When half-Heusler PdSnTi is calculated with PET-OMAD-S (machine-learned potential), the V/N is 19.2 Å³/atom.
When CdGa2N4Si in I-42m, no. 121 (under 10 GPa) is calculated with r²SCAN, the V/N is 11.0 Å³/atom.
When AsAt3 in R-3, no. 148 (under 6 GPa) is calculated with r2SCAN+D3(BJ), the V/N is 32.8 Å³/atom.
When ZnSiP2 in Cm is calculated with r²SCAN, the V/N is 19.0 Å³/atom.
When Cd2S2SeZn in Imm2, no. 44 is calculated with GGA-PBEsol, the V/N is 23.8 Å³/atom.
We ran PBEsol+U on CuK4O2STl in P4/mmm, no. 123 and found that its V/N is 26.2 Å³/atom.
When AlGa2PAs2 in I-4m2 (+3% uniaxial strain along [100]) is calculated with SevenNet-l3i5 (machine-learned potential), the V/N is 22.9 Å³/atom.
We ran optB88-vdW on IrMgP in P-6m2, no. 187 and found that its V/N is 17.0 Å³/atom.
When GaLaNi in P-6m2, no. 187 is calculated with AM05, the V/N is 20.5 Å³/atom. Experimentally, GaLaNi (P21/c) has a volume of 20.64 Å³/atom (diffraction).
When CdS2SeSn2 in P3m1, no. 156 is calculated with HSE, the V/N is 24.3 Å³/atom.
We ran GGA-PBEsol on CaP2Ru2 in I4/mmm, no. 139 and found that its V/N is 15.7 Å³/atom.
When Al4In2P3Sb3 in P3m1, no. 156 is calculated with GGA-PBEsol, the V/N is 26.2 Å³/atom.
When YRhAuAg in Pmmm is calculated with r²SCAN, the V/N is 18.1 Å³/atom.
We ran SevenNet-0 (machine-learned potential) on Cd2Cl7K3 in I4/mmm, no. 139 and found that its V/N is 30.2 Å³/atom.
When Ni3Si3Ti2Zr in P3m1, no. 156 (biaxial ε_∥ = +1.5%, (0001) plane) is calculated with r²SCAN, the V/N is 15.2 Å³/atom.
We ran GGA-PBEsol on Al2Pt2TaV in P-4m2, no. 115 and found that its V/N is 17.3 Å³/atom.